DFT results

At the r2SCANh level, K2HgSnSe4 in I-42m shows a computed band gap E_g of 2.5 eV. In the lab, K2HgSnSe4 (tetragonal) shows a band gap of 2.01 eV.
According to DFT (LDA), Sr2InNbO6 in Fm-3m has a computed band gap E_g of 3.6 eV.
According to DFT-PBEsol, lithium fluoride (LiF) (-0.8% biaxial strain in the (110) plane) has a computed band gap E_g of 9.2 eV. Experiment gives unstrained LiF (Fm-3m) a band gap of 13.6 eV (direct).
According to HSEsol, Mg2HgZn2Se5 in R3m has a computed band gap E_g of 1.4 eV.
At the TM level, 4H-copper in P63/mmc shows a computed band gap E_g of 0.0 eV. In experiments on Cu (Fm-3m), the band gap is 0 eV (a metal, no gap).
According to PBE0, Ba2TiSnS6 in R-3 has a computed band gap E_g of 1.7 eV.
At the PBEsol+DMFT level, TaTiV2N4 in Pmm2 shows a computed band gap E_g of 0.0 eV.
At the DD-RSH-CAM level, BeCdGeS3O in P1 (+2% biaxial strain in the (010) plane, other dimensions held) shows a computed band gap E_g of 3.4 eV.
According to optB88-vdW, Zr2SSeTe2 in P3m1 has a computed band gap E_g of 0.0 eV.
According to TPSSh, Cd4HgTe5 in R3m has a computed band gap E_g of 0.9 eV. Experimentally, Cd4HgTe5 (alloy, F-43m) has a band gap of 1.05 eV (300 K, optical transmission).
At the rSCAN level, digallium trisulfide (Ga2S3) in R-3c (on the lattice of In2S3) shows a computed band gap E_g of 0.0 eV. When unstrained Ga2S3 (Cc) is measured, the band gap is 3.4 eV.
According to PBEsol+D3(BJ), KRbMg2Sb2 in P4mm has a computed band gap E_g of 1.2 eV.
According to r2SCAN+D3(BJ), chalcopyrite cadmium silicon diphosphide (+0.5% uniaxial strain along [100]) has a computed band gap E_g of 1.5 eV. As measured, unstrained CdSiP2 (chalcopyrite, I-42d) has a band gap of 2.1 eV (300 K).
At the DFT (LDA) level, BeCd2O3 in Imm2 (-1.6% biaxial strain in the (001) plane) shows a computed band gap E_g of 0.5 eV.
According to PBE0, Sn3Ge3Se2Te4 in Cm (at 1.5 GPa) has a computed band gap E_g of 0.9 eV.
At the PBEsol+DMFT level, NbW3 in P4/mmm shows a computed band gap E_g of 0.0 eV.
According to WC, In2GaAlN4 in P3m1 has a computed band gap E_g of 0.5 eV.
At the DFT-HSE06 level, ZrAl2Si in I-4m2 shows a computed band gap E_g of 0.0 eV.
At the DFT-HSE06 level, Y3Ru2In in P4/mmm (+2% biaxial strain in the (110) plane) shows a computed band gap E_g of 0.0 eV.
According to DFT-PBEsol, Ga2SSe2 in Cm has a computed band gap E_g of 0.5 eV.
According to AM05, La6IrO12 in R-3 (+1.6% uniaxial strain along [0001]) has a computed band gap E_g of 0.5 eV.
According to DFT-HSE06, CdZnSn2As4 in I-4 (at 4.5 GPa) has a computed band gap E_g of 0.8 eV.
According to HISS, Cu4ZrS4 in I-42m (-0.8% biaxial strain in the (110) plane) has a computed band gap E_g of 3.1 eV.
At the GW (G0W0@r2SCAN) level, InB3N4 in Cm (-1% biaxial strain in the (001) plane) shows a computed band gap E_g of 1.5 eV.